## GaAlP2 [P3m1]
PET-MAD-S 1.6+D3(BJ) (machine-learned potential) results
volume: 20.1 Å^3/atom

## Mg2ZnAs2P4 [P-42m, tetragonal]
LDA results
volume: 21.0 Å^3/atom

## ordered Sc0.5Al0.5N [P-4m2, tetragonal]
r2SCAN results
volume: 12.4 Å^3/atom

## Y3InO6 [Pc]
PBEsol results
volume: 13.4 Å^3/atom

## rock-salt scandium nitride
r2SCAN results
volume: 11.4 Å^3/atom
experimental value: volume = 10.94 Å³/atom (diffraction)

## IGZO (InGaZnO4) [R3m, rhombohedral]
SevenNet-l3i5+D3(BJ) (machine-learned potential) results
volume: 11.9 Å^3/atom

## TaWN2 [Imm2]
PBE results
volume: 10.6 Å^3/atom

## ordered In0.8Ga0.2Sb0.4As0.6 [Cm, monoclinic]
PBEsol results
volume: 29.3 Å^3/atom

## diamond cubic silicon
PBE results
volume: 20.5 Å^3/atom
experimental value: volume = 20.02 Å³/atom (298 K, diffraction)

## ordered W0.5Mo0.5Ge0.5Si1.5 [Amm2, orthorhombic]
PBEsol results
volume: 13.7 Å^3/atom

## InB2N3 [R-3c, rhombohedral]
rev-vdW-DF2 results
volume: 11.1 Å^3/atom

## ordered Hg0.5Cd0.5S0.5Te0.5 [R3m, rhombohedral]
PET-OMat-S (machine-learned potential) results
volume: 31.4 Å^3/atom

## HfSiC2 [R3m, rhombohedral]
PET-OMAD-S (machine-learned potential) results
volume: 13.0 Å^3/atom

## ordered W0.875Mo0.125 [P-4m2, tetragonal]
PET-OMat-S (machine-learned potential) results
volume: 16.4 Å^3/atom

## tetragonal SrSnO3 [I4/mcm]
PBEsol results
volume: 13.3 Å^3/atom
experimental value: SrSnO3 (Pnma): volume = 13.13 Å³/atom (diffraction)

## ordered Al0.25In0.5Ga0.25Te0.5Se0.5 [C2, monoclinic]
AM05 results
volume: 28.3 Å^3/atom